Compound	Space group	Method	Result	measured
CsGeI3	R3m, No. 160	vdW-DF2	calculated least direct gap 1.43 eV	band gap = 1.63 eV
spinel Fe2GeO4	-	PBE0	lattice constant a 8.420 Å	a = 8.408 Å (spinel, X-ray powder diffraction)
zinc blende InSb	-	r2SCAN+rVV10	volume 34.7 Å³/atom	volume = 33.98 Å³/atom (diffraction)
Tl6SI4	P4/mnc	optB88-vdW	lattice constant a 9.261 Å; lattice constant c 9.711 Å	a = 9.176, c = 9.588 Å (293 K, diffraction)